Compound  Space group  experiment  Method  Average volume per atom [Å^3/atom]
tin dioxide  I4/m, #87  SnO2 (P42/mnm): volume 11.92 Å³/atom (diffraction)  GGA-PBEsol  15.2
YGaAlN3  Imm2  -  GGA-PBE  11.2